We ran r²SCAN on NbV<sub>2</sub>B<sub>6</sub> (P6/mmm) and found that its computed band gap is 0.00 eV. When Li3SrTaO5 (P-1) is calculated with r²SCAN, the computed band gap is 4.93 eV. When HfTaFe<sub>4</sub> (P6<sub>3</sub>mc) is calculated with r²SCAN, the net moment is 1.29 μB/atom. When Zn3NiO4 (Pm-3m) is calculated with r2SCAN+U, the largest atomic moment is 1.67 μB, the magnetisation is 0.00 T and the lead of parallel spins over the best other order is -112 meV per magnetic atom. When FeGaO<sub>3</sub> (R3m) is calculated with r2SCAN+U, the energy of formation is -1.81 eV/atom. When Li<sub>2</sub>CoO<sub>3</sub> (C2/c) is calculated with r2SCAN+U, the net moment is 0.00 μB/atom. We ran r²SCAN on OsSi (Pm-3m) and found that its volume is 12.7 Å³/atom. Experiment gives OsSi (P213) a volume of 13.22 Å³/atom (diffraction). When CrTc<sub>3</sub>O<sub>6</sub> (P1) is calculated with r2SCAN+U, the density is 7.13 g/cm³, the energy above competing phases is 192 meV/atom and the states at Fermi level is 0.13 per eV per atom. When RbW<sub>2</sub>I<sub>2</sub>Br<sub>5</sub> (Fdd2) is calculated with r2SCAN+U, the volume is 34.7 Å³/atom. When Ge<sub>2</sub>H<sub>7</sub>Cl<sub>3</sub> (P1) is calculated with HSE06, the computed least direct gap is 6.47 eV. When BaF (Fm-3m) is calculated with GGA-PBE, the largest atomic moment is 0.13 μB, the magnetisation is 0.16 T, the size of the spin polarisation at Fermi level is 40 % and the lead of parallel spins over the best other order is 38.8 meV per magnetic atom. We ran r²SCAN on CsBaTa<sub>2</sub>S<sub>6</sub> (Cm) and found that its net moment is 0.00 μB/atom. When SrMo<sub>2</sub>O<sub>7</sub> (Cmme) is calculated with r²SCAN, the density is 3.73 g/cm³, the energy above competing phases is 42 meV/atom and the cohesive energy is 5.74 eV/atom. When Ba3ZnMn2O6 (C2) is calculated with r²SCAN, the volume is 17.0 Å³/atom. We ran r²SCAN on BeMoN<sub>2</sub> (R3m) and found that its density is 6.28 g/cm³, its energy above competing phases is -76 meV/atom and its cohesive energy is 5.66 eV/atom. When In2HfI6 (P-31m) is calculated with LDA, the net moment is 0.00 μB/atom. When CrMnB<sub>8</sub> (P2/m) is calculated with r²SCAN, the largest atomic moment is 0.73 μB, the magnetisation is 0.13 T, the size of the spin polarisation at Fermi level is 9 % and the lead of parallel spins over the best other order is 2 meV per magnetic atom. We ran r²SCAN on Ir<sub>3</sub>TeI<sub>3</sub>Br<sub>4</sub> (P3m1) and found that its energy of formation is -0.30 eV/atom. When Mn2Fe2Al (I4/mmm) is calculated with r²SCAN, the largest atomic moment is 3.40 μB, the magnetisation is 0.00 T, the size of the spin polarisation at Fermi level is 0.0 % and the lead of parallel spins over the best other order is -131 meV per magnetic atom. We ran r2SCAN+rVV10 on Ni<sub>5</sub>Zr<sub>3</sub>Te<sub>6</sub> (Cm) and found that its computed band gap is 0.00 eV. When HfFeP (Pnma) (no spin) is calculated with r²SCAN, the computed band gap is 0.00 eV. We ran r²SCAN on LaBiIrO<sub>6</sub> (Pc) and found that its energy of formation is -1.75 eV/atom. When UMgOs<sub>2</sub> (Fm-3m) is calculated with GGA-PBE, the volume is 17.6 Å³/atom. When Ba2FeWO6 (Fm-3m) is calculated with r²SCAN, the net moment is 0.40 μB/atom.